formula  symmetry  system  method  remark  result  measured
monoclinic NbS$_{4}$Sn  P2/m  uniaxial strain ∥ [010]: -0.75%  PBE+D3(BJ)  doubtful  energy relative to the unstrained structure 0.329 meV atom⁻¹  -
monoclinic ordered Sn$_{0.5}$Si$_{0.5}$O$_{2}$  Cc  -1.5% axial strain along [100] at fixed cross-section  PBE  -  mean nearest-neighbour (NN) spacing 1.738 Å; minimum distance from Si to its nearest neighbors 1.622 Å; longest Si bond length in the first coordination shell 1.638 Å  -
trigonal ordered Si$_{0.5}$Ge$_{0.5}$  P3m1  +1% (10$\bar{1}$0) biaxial strain  r2SCAN  -  hole eff. mass (directional harmonic avg.) 0.134 m0; energy relative to the unstrained structure 2.548 meV atom⁻¹; average of the two in-plane principal stresses (tension taken as positive) 1.879 GPa  -
rhombohedral AlBiO$_{3}$  R32  -  HSEsol  -  calculated lowest direct bandgap 2.104 eV  -
orthorhombic diniobium carbide  Pnma  uniaxial strain ∥ [010]: -1.6%  vdW-DF-cx  -  mean density of states in a window of roughly ±0.4 eV centred on E$_{F}$ 0.425 states/eV per atom; energy relative to the unstrained structure 4.019 meV atom⁻¹; axial stress under uniaxial loading (tensile positive) -6.233 GPa  -
Ba2CaMoO6  I4/m  -  PET-OMAD-S (machine-learned potential)  -  average volume per atom 14.5 Å³/atom  Ba2CaMoO6 (Fm-3m): volume = 14.71 Å³/atom (diffraction)
Sc2Mn2Fe2O9  P21/c  -  PBE+U  -  average volume per atom 12.1 Å³/atom  -
orthorhombic carbon  Fmmm  +1.5% [010]/[001] shear strain  rVV10  -  mean nearest-neighbour (NN) spacing 1.426 Å; minimum distance from C to its nearest neighbors 1.426 Å; longest C bond length in the first coordination shell 1.426 Å  -
tetragonal Ba$_{2}$CaH$_{8}$Sn  P4mm  constrained to the Ba$_{2}$PbSnH$_{8}$ lattice  PBE+D3(BJ)  -  mean nearest-neighbour (NN) spacing 2.260 Å; average distance from the Ca site to its 5 nearest neighbors 2.228 Å  -
Bi2Se3  -  sheet  LDA  -  electron affinity χ 5.15 eV  -
rhombohedral IMn$_{2}$P  R$\bar{3}$m  -  PBEsol  not the ground state  E$_{form}$ -0.16 eV atom⁻¹  -
trigonal O$_{8}$Si$_{3}$Ti  P$\bar{3}$m1  P3m1 ordering, 20% unlike pairs  MACE-MPA-0+D3(BJ) (machine-learned potential)  -  average volume per atom 18.7 Å³/atom  -
orthorhombic nickel germanide  -  at 9 GPa  PET-OMAD-S (machine-learned potential)  -  average volume per atom 12.4 Å³/atom  NiGe (Pnma) at ambient pressure: volume = 13.40 Å³/atom (diffraction)
delafossite silver indium oxide  -  -  HSE06+D4  -  calculated VBM–CBM gap 1.63 eV  band gap = 2.0 eV
Li6CdGa5  P3m1  -  PBEsol  doubtful  mean nearest-neighbour (NN) spacing 2.682 Å  -
L12 SnPd3  Pm-3m  -  PBEsol  -  theoretical density 11.58 g/cm3; mean nearest-neighbour (NN) spacing 2.810 Å; length of lattice vector a 3.975 Å; average distance from the Sn site to its 12 nearest neighbors 2.810 Å  a = 3.978 Å (296 K, powder XRD)